First-principles data

NiSrBaAsO6 in F-43m; MACE-MPA-0 (machine-learned potential); volume: 12.5 Å³/atom
SiGe in I-4m2; PBEsol; average DOS within approximately ±0.2 eV of the Fermi level: 0.363 states/eV per atom; mean Fermi velocity ⟨vF⟩: 13.19 10⁵ m/s
alpha-CsPbI3 in Pm-3m; PBEsol; volume: 49.0 Å³/atom [experimental value: CsPbI3 (Pnma): volume = 44.51 Å³/atom (295 K, diffraction)]
tantalum ditelluride, two-dimensional crystal; PBEsol; average DOS within approximately ±0.2 eV of the Fermi level: 0.678 states/eV per atom